Calculated properties

compound & space group & case & theory & remark & computed electronic band gap [eV] & experimental value \\
\hline
Ga$_2$Al$_2$NP$_3$ & R3m & (11-20) surface, 9.2 Å film & r2SCAN & - & 1.6 & - \\
ordered Hf$_{0.5}$Zr$_{0.5}$Ir$_2$ & F-43m & - & optB88-vdW & - & 0.0 & - \\
SrS$_3$ & Aea2 & (100) surface, 6.7 Å film & LDA & - & 1.1 & - \\
Ba$_4$GeTeI$_2$ & P2/m & - & r2SCAN & - & 0.2 & - \\
Ga$_3$FeN$_4$ & P-43m & - & HSE06 & not the ground state & 2.5 & - \\
Li$_2$O & P4$_2$/mnm & (001) surface, 13.8 Å film & mTASK & doubtful: the result may have an error that comes from the set-up or the analysis & 4.7 & bulk Li2O (Fm-3m): band gap = 8.0 eV \\
Mg$_2$CdZn$_5$O$_8$ & Pm & - & mBJ & - & 2.5 & - \\
Ge$_5$Si & P2$_1$/m & (010) surface, 8.0 Å film, hydrogen-capped & HSE06 & - & 1.8 & - \\
CdHg$_3$ZnTe$_5$ & R3m & (11-20) surface, 4.5 Å film & LDA & - & 1.7 & - \\
Nb$_2$CrRuN$_2$ & P4mm & (110) surface, 8.5 Å film & WC & - & 0.0 & - \\
Ca$_8$Pd$_3$Au$_3$Zn$_2$ & Fmm2 & - & HSE06 & - & 0.0 & - \\
Al4P3As & P3m1 & - & r2SCAN & - & 2.0 & - \\
WB4 & P63/mmc & - & r2SCAN-L & - & 0.0 & - \\
AgIn$_5$Sb & I4mm & (100) surface, 8.2 Å film & LDA & - & 0.0 & - \\
MgY$_2$F$_8$ & C2/m & (001) surface, 12.9 Å film & PBEsol & - & 6.6 & - \\
CaHOAt & C2/m & - & HSE06 & - & 3.4 & - \\